{"compound": "CuAl2-type Zr2Ni", "method": "vdW-DF-cx", "local spin moment on Ni [μ_B]": 0.00}
{"compound": "CoSn-type RhPb", "method": "revTPSS", "atomic volume [Å3/atom]": 20.6, "observed": "volume 20.61 Å³/atom (diffraction)"}
{"compound": "B2 MgAg", "space_group": "Pm-3m, #221", "method": "r²SCAN+rVV10", "G (polycrystalline average) [GPa]": 33.5, "isotropic Young's modulus [GPa]": 87.2, "effective isotropic Poisson ratio": 0.303, "c11 [GPa]": 93.6, "c12 [GPa]": 64.0, "c13 [GPa]": 64.0, "observed": "C11 84 GPa (B2, single crystal, 298 K), C12 56 GPa (B2, single crystal, 298 K)"}
{"compound": "Cr3C2", "space_group": "Pnma, #62", "method": "vdW-DF3-opt2", "local spin moment on Cr [μ_B]": 0.00, "local spin moment on C [μ_B]": 0.00}
{"compound": "Ba6SbB3S12", "space_group": "P2_1/c, #14", "method": "r²SCAN", "energy of cohesion [eV/atom]": 4.75}
{"compound": "berthierite (FeSb2S4)", "method": "vdW-DF-cx", "ΔHf [eV/atom]": -0.32, "observed": "formation enthalpy -256.2 kJ/mol (298.15 K, critical compilation of equilibrium and calorimetric data)"}
{"compound": "Ba3Ta2Se9", "space_group": "P2_1/c, #14", "method": "vdW-DF-cx", "ΔHf [eV/atom]": -1.32}
{"compound": "A15 Ti3Au", "method": "BLYP", "local spin moment on Ti [μ_B]": 0.00}
{"compound": "cotunnite-type ThS2", "method": "revPBE", "atomic volume [Å3/atom]": 23.0, "observed": "volume 22.25 Å³/atom (diffraction)"}
{"compound": "OsO4", "space_group": "C2/c, #15", "method": "LAK", "unit cell dimension a [Å]": 9.172, "b [Å]": 4.371, "c-axis length [Å]": 8.377, "unit-cell angle β [°]": 116.59}
{"compound": "zinc-blende InAs", "space_group": "F-43m", "method": "HSE", "Γ-point TO mode frequency [cm⁻¹]": 213, "observed": "zone-centre TO phonon 218 cm⁻¹ (table mostly at 300 K)"}
{"compound": "PbF2", "space_group": "Fm-3m", "method": "RPBE", "unit cell dimension a [Å]": 6.099, "observed": "a = 5.942 Å (CaF2 type, powder, 310 K, X-ray diffraction)"}